MACE-MPA-0 (machine-learned potential) gives AlBN2 (P3m1) a mean atomic volume of 8.3 Å^3/atom.
GW (G0W0 from PBE) predicts that ordered KCl0.5Br0.5 (R-3m) has a computed E_g of 7.53 eV.
DFT-PBE predicts that PtNiFe2B4 (Pm) (2/2 SL) has a density of states within about 0.4 eV of the Fermi energy of 0.448 states/eV per atom, a spin polarization ratio near the Fermi energy of -20.49 % and a largest on-site spin moment of 0.857 μB.
DFT (LDA) gives Ni2YLaC4 (Pmm2) (1/1 SL) (remark: doubtful: it includes the strain energy of another functional's geometry) an E_form of -0.31 eV atom⁻¹.
Experiment gives MoS1.5Se0.5 (alloy, P63/mmc) an optical gap of 1.79 eV (1 layer, photoluminescence). SCAN predicts that ordered MoS1.5Se0.5 (P3m1) has a computed E_g of 0.79 eV.
revTPSS predicts that W6MoTa (R-3m) (1/1 SL) has a density of states within about 0.4 eV of the Fermi energy of 0.431 states/eV per atom.
DFT-PBEsol predicts that ZnCNi3 (Pm-3m) (remark: doubtful) has a density of states within about 0.4 eV of the Fermi energy of 0.638 states/eV per atom.
DFT (LDA) predicts that LaSrGe4 (P6/mmm) (1/1 SL) has a mean atomic volume of 23.4 Å^3/atom.
DFT (LDA) gives a sheet of InPN2 (bilayer, 180° twist, N on top of N) (remark: doubtful) an electron work function of 4.40 eV.
When AuEr (Cmcm) is measured, the volume is 22.59 Å³/atom (diffraction). PET-OMat-S (machine-learned potential) predicts that AuEr (Cmcm) has a mean atomic volume of 23.3 Å^3/atom.
DFT-PBEsol predicts that ordered ZrGe0.5Si0.5O4 (I-4) has an electron effective mass of 1.79 mₑ.
DFT (LDA) predicts that a sheet of gallium telluride (bilayer, one layer rotated by 180°, Te at the hollow site) has a valence band maximum below the vacuum level of 5.05 eV.
PBE+D3(BJ) gives a sheet of NbSSe (bilayer, parallel stacking, Se over S) a density of states within about 0.2 eV of the Fermi energy of 0.901 states/eV per atom and an adhesion energy between the two layers of 0.392 J/m2.
DFT-r2SCAN gives Ba2F2IBr (P4mm) (1 + 1 superlattice) a mean atomic volume of 27.8 Å^3/atom.
PBE+D3(BJ) gives a sheet of SbGaSe2Te (bilayer, 180° twist, Se on top of Sb) an adhesion energy between the two layers of 0.440 J/m2.
DFT-r2SCAN gives ordered Cd0.75Hg0.25Se0.5Te0.5 (P3m1) (remark: doubtful: the gap is so narrow that the bands may be inverted) an electron effective mass of 0.05 mₑ.
SevenNet-0 (machine-learned potential) gives AlLu2LaO6 (R3) an E_form of -3.36 eV atom⁻¹.
vdW-DF-cx predicts that a sheet of molybdenum ditelluride (remark: doubtful: it includes the strain energy of another functional's geometry) has an E_form of -0.11 eV atom⁻¹.
HSE06@PBE predicts that a sheet of cadmium iodide has a computed E_g of 3.29 eV.
DFT-PBE predicts that CuNiTi2 (P4/nmm) has an E_form of -0.23 eV atom⁻¹.
DFT-r2SCAN gives PtPdGeSi (Pm) (2/2 SL) a density of states within about 0.4 eV of the Fermi energy of 0.245 states/eV per atom.
PBE+D3(BJ) gives a sheet of ZnSnSe2 (remark: doubtful) a valence band maximum below the vacuum level of 6.15 eV.
PBE+D3(BJ) predicts that a sheet of HfSSe (two layers, turned 180°, S over S) has an adhesion energy between the two layers of 0.365 J/m2.
PBE+D3(BJ) gives a sheet of indium monoselenide an a-axis lattice constant of 4.027 Å, a mean nearest-neighbour distance of 2.663 Å and a thickness d from the bottommost to the topmost atom of 5.390 Å.